CrMnCuO4 [Imma, no. 74] / r2SCAN / net spin moment 0.00 Bohr magnetons per atom
Ca2NiPtO6 [C2/m] / r²SCAN+U / net spin moment 0.00 Bohr magnetons per atom
CoCu2GeS4 [I-42m, no. 121] / r2SCAN / net spin moment 0.00 Bohr magnetons per atom
Mg3MoN3 [Cmcm] / r2SCAN / net spin moment 0.00 Bohr magnetons per atom
FeTiAs [P-62m, no. 189] / r2SCAN / net spin moment 0.00 Bohr magnetons per atom
C15 Ir2Gd / r2SCAN / net spin moment 2.35 Bohr magnetons per atom; vs observed: saturation moment per atom 2.28 μB (cubic Laves)
A-site-ordered perovskite Fe4Cu3LaO12 / r²SCAN+U / net spin moment 0.00 Bohr magnetons per atom
Cd3MnCl8 [R-3m] / r²SCAN+U+rVV10 / net spin moment 0.00 Bohr magnetons per atom
CuCa2O3 [Immm, no. 71] / r2SCAN / net spin moment 0.00 Bohr magnetons per atom
U2SbN2 [I4/mmm, no. 139] / r2SCAN / net spin moment 0.60 Bohr magnetons per atom
Mo4Gd2O15 [P-1, no. 2] / r2SCAN / net spin moment 0.00 Bohr magnetons per atom
BiMnO3 [C2/c] / r2SCAN / net spin moment 0.80 Bohr magnetons per atom; vs observed: saturation moment per atom 0.784 μB (monoclinic distorted perovskite, magnetization)
NiV2O10P2 [P2_1/c, no. 14] / r²SCAN+U / net spin moment 0.00 Bohr magnetons per atom
NiTa2S4 [P-3m1, no. 164] / r²SCAN+rVV10 / net spin moment 0.00 Bohr magnetons per atom
V2LiO4 [R-3m, no. 166] / r²SCAN+U / net spin moment 0.43 Bohr magnetons per atom
Rh4Mg3Pu [P4/mmm, no. 123] / r2SCAN / net spin moment 0.51 Bohr magnetons per atom
CrLaTeO6 [P-31c, no. 163] / r²SCAN+U / net spin moment 0.00 Bohr magnetons per atom
RuP3O9 [P-1] / r2SCAN / net spin moment 0.00 Bohr magnetons per atom
Fe2VSe4 [Cm] / r²SCAN+rVV10 / net spin moment 0.00 Bohr magnetons per atom
GaNi5Se2 [I4/mmm, no. 139] / r²SCAN+rVV10 / net spin moment 0.00 Bohr magnetons per atom
MnAg3Br8 [C2/m, no. 12] / r²SCAN+U+rVV10 / net spin moment 0.00 Bohr magnetons per atom
V8O15 [P-1] / r²SCAN+U / net spin moment 0.43 Bohr magnetons per atom
monoclinic Mo9O26 [P2/c, no. 13] / r2SCAN / net spin moment 0.00 Bohr magnetons per atom
RuGaO4 [P2_1/c, no. 14] / r2SCAN / net spin moment 0.00 Bohr magnetons per atom